{"compound": "rhombohedral Al4C3", "space_group": "R-3m", "method": "r2SCAN", "volume [Å³ per atom]": 11.4, "experimental value": "volume 11.42 Å³/atom (diffraction)"}
{"compound": "SrCa2CdO4", "space_group": "Cmmm", "method": "HSE06", "complexity factor of the holes in HSE06": 5.1, "hole mass in HSE06, in the lightest direction [mₑ]": 0.74, "hole mass in HSE06, in the heaviest direction [mₑ]": 2.00, "least vertical distance from the holes' band to the next, near its edge, in HSE06 [eV]": 0.03, "assured complexity factor of the holes in HSE06": 3.2, "assured density-of-states mass of the holes in HSE06 [mₑ]": 2.37}
{"compound": "pyrite-type SnO2", "space_group": "Pa-3, No. 205", "method": "G0W0@r2SCAN", "calculated excess of the least direct gap over the band gap by G0W0, before the exciton [eV]": 0.11}
{"compound": "InSe3", "space_group": "P2/c, No. 13", "method": "HSE06", "net moment [μB per atom]": 0.00}
{"compound": "AcMg", "space_group": "Pm-3m, No. 221", "method": "r2SCAN", "net moment [μB per atom]": 0.00}
{"compound": "MgTi3N4", "space_group": "Cmmm, No. 65", "method": "r2SCAN", "phonon-limited resistivity at 300 K along the best direction in r2SCAN, with any correction for spin-orbit coupling [μΩ cm]": 29.04}
{"compound": "ZrNi2Zn3", "space_group": "P6/mmm, No. 191", "method": "r2SCAN+rVV10", "shear modulus [GPa]": 70, "Young's modulus [GPa]": 182}
{"compound": "Sc5HfN4", "space_group": "C2/m, No. 12", "method": "r2SCAN", "shear modulus [GPa]": 100, "Young's modulus [GPa]": 246}